1. CaAuGe (P6₃/mmc, #194): HISS+SOC D(E) averaged from about 0.2 eV below to about 0.2 eV above EF 0.533 states/eV per atom
2. zinc-blende beryllium selenide, -0.8% isotropic strain within the (110) plane: GFN1-xTB (tight binding) energy difference ΔE with respect to the unstrained lattice 1.471 meV/atom, mean in-plane stress σ∥ (positive = tensile) -1.768 GPa
3. BaAuO₂ (P6₃/mmc, #194), +3.38% [0001]/[11-20] shear strain: PBEsol softest optical mode frequency at q = 0 (negative if unstable) 27.33 1/cm
4. ordered GeTe₀.₇₅Se₀.₂₅ (R3m, #160): PET-OMAD-S (machine-learned potential) V/N 25.5 Å³/atom
5. CeCuGe (P63/mmc): GAM (remark: doubtful: it relaxed to a cell whose proportions differ from the given one's by over 8%) V/N 21.4 Å³/atom [experiment: volume 21.28 Å³/atom (diffraction)]
6. Ge₃In₂S₆ (R3m, #160), lattice fixed to that of Ge₃Bi₂S₆: vdW-DF2 D(E) averaged from about 0.4 eV below to about 0.4 eV above EF 0.191 states/eV per atom
7. Mg6ZnSi (Pm-3): r2SCAN V/N 19.7 Å³/atom
8. PtAg₂ (I4/mmm, #139): r2SCAN V/N 16.4 Å³/atom